Computed values

Within rev-vdW-DF2, AlGaO₃ (space group R3m, no. 160) (at 1.5 GPa) is found to have a unit-cell parameter a of 3.101 Å, a c of 17.81 Å, a calculated density of 4.860 g/cc, a mean nearest-neighbour distance of 1.907 Å, a minimum first-shell distance around Al of 1.985 Å and a maximum distance from Al to its first-shell neighbors of 2.043 Å.
2H-AgAlO₂ was studied in r2SCAN, where its unit-cell parameter a equals 2.879 Å, its c equals 12.25 Å, its calculated density equals 6.299 g/cc, its mean nearest-neighbour distance equals 1.965 Å and its mean Ag–neighbor distance (2 nearest neighbors) equals 2.110 Å. Measurements on it find a = 2.896, c = 12.219 Å (structure determination).
CsCo2P2 (space group I4/mmm) (-1.6% uniaxial strain along [001]) was studied in r2SCAN, where its unit-cell parameter a equals 3.679 Å, its c equals 14.36 Å, its calculated density equals 5.342 g/cc, its mean nearest-neighbour distance equals 2.455 Å, its minimum first-shell distance around P equals 2.181 Å and its maximum distance from P to its first-shell neighbors equals 2.181 Å.
Cd2ZnTe3 (space group Imm2) was studied in r2SCAN, where its unit-cell parameter a equals 4.516 Å, its unit cell dimension b equals 13.59 Å, its c equals 6.430 Å, its calculated density equals 5.666 g/cc and its mean nearest-neighbour distance equals 2.714 Å.
ordered In₀.₂Ga₀.₈P₀.₄As₀.₆ (space group R3m, no. 160) was studied in HSE06, where its unit-cell parameter a equals 4.018 Å, its c equals 49.28 Å, its calculated density equals 4.920 g/cc, its mean nearest-neighbour distance equals 2.423 Å, its minimum first-shell distance around P equals 2.360 Å and its maximum distance from P to its first-shell neighbors equals 2.503 Å.
Ba₄O₁₂PbZr₃ (space group Im3̄m, no. 229) ([111] axis strained uniaxially by +0.8%) was studied in HSE06, where its unit-cell parameter a equals 8.427 Å, its calculated density equals 6.784 g/cc, its mean nearest-neighbour distance equals 2.265 Å, its minimum first-shell distance around Ba equals 2.968 Å, its maximum distance from Ba to its first-shell neighbors equals 2.992 Å and its mean ε_trans equals -0.212 %.
Within r2SCAN, NTi₃Zn (space group P6₃/mmc, no. 194) is found to have a unit-cell parameter a of 5.682 Å, a c of 4.878 Å, a calculated density of 5.429 g/cc and a mean nearest-neighbour distance of 2.209 Å.
Within r2SCAN, CsLaPbF6 (space group P3) is found to have a unit-cell parameter a of 6.812 Å, a c of 3.838 Å, a calculated density of 6.384 g/cc and a mean nearest-neighbour distance of 2.494 Å.
Al₃BN₄ (space group P4̄3m, no. 215) (at 1.5 GPa) was studied in r2SCAN, where its unit-cell parameter a equals 4.184 Å, its calculated density equals 3.351 g/cc, its mean nearest-neighbour distance equals 1.735 Å, its minimum first-shell distance around B equals 1.655 Å, its maximum distance from B to its first-shell neighbors equals 1.655 Å and its relative volume change equals -0.619 %.
ordered In₀.₇₅Al₀.₂₅P₀.₇₅As₀.₂₅ (space group Pmm2, no. 25) was studied in r2SCAN, where its unit-cell parameter a equals 4.124 Å, its unit cell dimension b equals 4.137 Å, its c equals 11.71 Å, its calculated density equals 4.484 g/cc and its mean nearest-neighbour distance equals 2.506 Å.
Within r2SCAN, CuGaY₂ (space group Fm3̄m, no. 225) is found to have a unit-cell parameter a of 7.058 Å, a calculated density of 5.876 g/cc and a mean nearest-neighbour distance of 3.056 Å.
CuRhSi₂Zr (space group I4̄m2, no. 119) was studied in r2SCAN, where its unit-cell parameter a equals 3.774 Å, its c equals 10.33 Å, its calculated density equals 7.082 g/cc and its mean nearest-neighbour distance equals 2.451 Å.
CdZn5S4Se2 (space group P3m1) was studied in HSE06, where its unit-cell parameter a equals 3.938 Å, its c equals 19.53 Å, its calculated density equals 4.593 g/cc, its mean nearest-neighbour distance equals 2.391 Å, its minimum first-shell distance around Cd equals 2.529 Å and its maximum distance from Cd to its first-shell neighbors equals 2.573 Å.
Within PBEsol, ordered In₀.₅Ga₀.₅As₀.₅Sb₀.₅ (space group R3m, no. 160) is found to have a unit-cell parameter a of 4.311 Å, a c of 42.45 Å, a calculated density of 5.561 g/cc and a mean nearest-neighbour distance of 2.590 Å.
AlAs₆In₆Sb (space group R3m, no. 160) (at 2 GPa) was studied in r2SCAN, where its unit-cell parameter a equals 4.272 Å, its c equals 73.48 Å, its calculated density equals 5.522 g/cc, its mean nearest-neighbour distance equals 2.593 Å, its minimum first-shell distance around As equals 2.430 Å and its maximum distance from As to its first-shell neighbors equals 2.619 Å.
Within r2SCAN, wurtzite BP (space group P6₃mc, no. 186) ([112̄0] axis strained uniaxially by +3%) is found to have a unit-cell parameter a of 3.203 Å, a c of 5.285 Å, a calculated density of 2.908 g/cc, a mean nearest-neighbour distance of 1.959 Å, a minimum first-shell distance around P of 1.959 Å and a maximum distance from P to its first-shell neighbors of 1.988 Å. As measured, unstrained BP (cubic, F-43m) has a density of 2.97 g/cm³.
Within r2SCAN, MgO is found to have a unit-cell parameter a of 4.204 Å, a calculated density of 3.602 g/cc, a mean nearest-neighbour distance of 2.102 Å, a minimum first-shell distance around O of 2.102 Å and a maximum distance from O to its first-shell neighbors of 2.102 Å. Measurements on it find a = 4.2 Å (rock salt, powder XRD) and a density of 3.6 g/cm³ (periclase, cubic).
Within r2SCAN, BaO₃Sc (space group Pm3̄m, no. 221) is found to have a unit-cell parameter a of 4.176 Å, a calculated density of 5.251 g/cc and a mean nearest-neighbour distance of 2.261 Å.
CGaNbTi (space group P6̄m2, no. 187) was studied in r2SCAN, where its unit-cell parameter a equals 3.084 Å, its c equals 13.54 Å, its calculated density equals 6.625 g/cc and its mean nearest-neighbour distance equals 2.305 Å.
GeSi3 (space group R-3) (+0.5% biaxial strain in the (0001) plane) was studied in r2SCAN, where its unit-cell parameter a equals 9.556 Å, its c equals 5.797 Å, its calculated density equals 3.410 g/cc, its mean nearest-neighbour distance equals 2.348 Å, its minimum first-shell distance around Si equals 2.320 Å and its maximum distance from Si to its first-shell neighbors equals 2.456 Å.
Within r2SCAN, alpha-PbO2-type O₂Sn is found to have a unit-cell parameter a of 4.732 Å, a unit cell dimension b of 5.743 Å, a c of 5.238 Å, a calculated density of 7.032 g/cc, a mean nearest-neighbour distance of 2.035 Å and a mean Sn–neighbor distance (6 nearest neighbors) of 2.069 Å. Experiment gives it a = 4.714, b = 5.727, c = 5.214 Å (powder, X-ray diffraction, on the paper's own axes). Experiment gives O2Sn (P42/mnm) a density of 7 g/cm³ (288 to 298 K).
Within r2SCAN, orthorhombic MgN₂Si (space group Pna2₁, no. 33) ([100] axis strained uniaxially by -1.2%) is found to have a unit-cell parameter a of 5.209 Å, a unit cell dimension b of 6.489 Å, a c of 4.988 Å, a calculated density of 3.167 g/cc, a mean nearest-neighbour distance of 1.820 Å and a minimum first-shell distance around N of 1.732 Å. In the lab, MgN2Si (Pna21) shows a = 5.282, b = 6.459, c = 4.986 Å (293 K, powder XRD, on the paper's own axes). In the lab, unstrained MgN2Si (Pna21) shows a density of 3140 kg/m³ (ceramic, 300 K).
PdCuZn2 (space group Pmmn) was studied in r2SCAN, where its unit-cell parameter a equals 4.339 Å, its unit cell dimension b equals 5.432 Å, its c equals 4.507 Å, its calculated density equals 9.403 g/cc and its mean nearest-neighbour distance equals 2.615 Å.
Within PBEsol, GeMgS₄Zn (space group I4̄, no. 82) is found to have a unit-cell parameter a of 5.374 Å, a c of 10.28 Å, a calculated density of 3.250 g/cc, a mean nearest-neighbour distance of 2.280 Å and a mean S–neighbor distance (3 nearest neighbors) of 2.341 Å.